DFT results

Fe4CoNi intermetallic (#6); rSCAN; net spin moment: 2.2 Bohr magnetons per atom
Lu2Mn3B2P4 (Cmmm); PBE; net spin moment: 0.3 Bohr magnetons per atom
MnFeNi6 intermetallic (#123); r2SCAN; net spin moment: 1.3 Bohr magnetons per atom
rubidium iron vanadium oxide (RbFeV2O7) (#13); PBE+U; net spin moment: 0.0 Bohr magnetons per atom
AgCrSSe (#160), at a pressure of 6 GPa; PBEsol+U; net spin moment: 0.8 Bohr magnetons per atom
vanadium tantalum oxide (VTaO4) (#65); WC; net spin moment: 0.3 Bohr magnetons per atom
Mn2CoNi (Pmmm), +2% biaxial strain in the (001) plane, other dimensions held; AM05; net spin moment: 0.0 Bohr magnetons per atom
Fe4CoMn (Pm); PBEsol; net spin moment: 1.9 Bohr magnetons per atom
gold manganese antimonide (AuMnSb) (#129); vdW-DF2; net spin moment: 1.1 Bohr magnetons per atom
Fe9PtNi2 intermetallic (#123), at a pressure of 5 GPa; PBEsol; net spin moment: 2.0 Bohr magnetons per atom
chromium tantalum oxide (CrTaO4) (#109), (001) in-plane biaxial strain of +3%; mBJ; net spin moment: 0.5 Bohr magnetons per atom
MnFe6Pt2Pd intermetallic (#99), +0.5% axial strain in the [001] direction; PBEsol; net spin moment: 1.7 Bohr magnetons per atom
Mn2FePt3 intermetallic (#47); PBEsol (remark: not the ground state; doubtful); net spin moment: 1.9 Bohr magnetons per atom
strontium manganese oxide (SrMn4O8) (#166); PBEsol; net spin moment: 0.8 Bohr magnetons per atom
LiLaVAs2 (Pmmm), spins ferromagnetic; WC; net spin moment: 0.4 Bohr magnetons per atom
2H-BaCoO3, (0001) in-plane biaxial strain of +2%; PBEsol; net spin moment: 0.2 Bohr magnetons per atom
Mn5FeSn2 intermetallic (#38); PBEsol; net spin moment: 1.2 Bohr magnetons per atom
KRb3Ni2O4 (Amm2), +2.4% biaxial strain in the (001) plane, other dimensions held; r2SCAN; net spin moment: 0.4 Bohr magnetons per atom
silver titanium manganese fluoride (Ag6Ti2MnF18) (#164); PBE+U; net spin moment: 0.1 Bohr magnetons per atom
MgMn3Se4 (P-4m2); LDA; net spin moment: 0.0 Bohr magnetons per atom
cubic CaRuO3; r2SCAN (remark: doubtful); net spin moment: 0.4 Bohr magnetons per atom
titanium vanadium oxide (TiVO4) (#65); revTPSS; net spin moment: 0.2 Bohr magnetons per atom
HoFe2Sn2 intermetallic (#139); PBEsol; net spin moment: 1.7 Bohr magnetons per atom
Fe3Co2 intermetallic (#139); revPBE; net spin moment: 2.3 Bohr magnetons per atom
ZrVS4 (P-6m2), +0.5% biaxial strain in the (0001) plane; PBE; net spin moment: 0.1 Bohr magnetons per atom
lithium strontium titanium hydride (LiSrTiH6) (#216), -3% axial strain in the [111] direction; HSE06; net spin moment: 0.1 Bohr magnetons per atom
titanium chromium nitride (Ti5Cr2N7) (#12), C2/m ordering, 38% unlike pairs; PBEsol; net spin moment: 0.2 Bohr magnetons per atom
bismuth iron oxide (BiFeO3) (#99), same cell size and shape as BiRuO3; PW91; net spin moment: 0.7 Bohr magnetons per atom; vs experiment: BiFeO3 (perovskite): saturation moment per atom 0.01 μB (in a saturating field, 5 K, weak ferromagnetism of canted antiferromagnet, epitaxial film, SQUID magnetometry)
strontium neodymium vanadium oxide (SrNdV2O5) (#123); PBEsol (remark: doubtful: the cells may be in different spin or electronic states, so their differences needn't come from the stated change); net spin moment: 0.4 Bohr magnetons per atom
MnCo3 intermetallic (#187); PBE; net spin moment: 0.9 Bohr magnetons per atom; vs experiment: Co0.75Mn0.25 (alloy, Fm-3m): saturation moment per atom 0.5 μB (magnetisation)
Fe2Co3Ni3 intermetallic (#47), -1.2% axial strain in the [100] direction; PBE; net spin moment: 1.5 Bohr magnetons per atom
Bi3Cr2MnO9 (Cmc21); PBE+U; net spin moment: 0.7 Bohr magnetons per atom